TaV2 [P-3m1]
functional: HSE
calculated band gap: 0.00 eV
experiment: TaV2 (C-15, Fd-3m): band gap 0 eV (a metal, no gap)

Ti2Hf2O [P4/mmm], uniaxial strain ∥ [110]: +1%
functional: PBEsol+U
calculated band gap: 0.00 eV

B3 aluminum monophosphide
functional: HSE
calculated band gap: 2.31 eV
experiment: band gap 2.45 eV (300 K, indirect absorption edge)

In2TeS [Pmn21], uniaxial strain ∥ [001]: +2.4%
functional: HSE
remark: doubtful: the k-points may have missed a band edge, or a crossing of bands
calculated band gap: 0.96 eV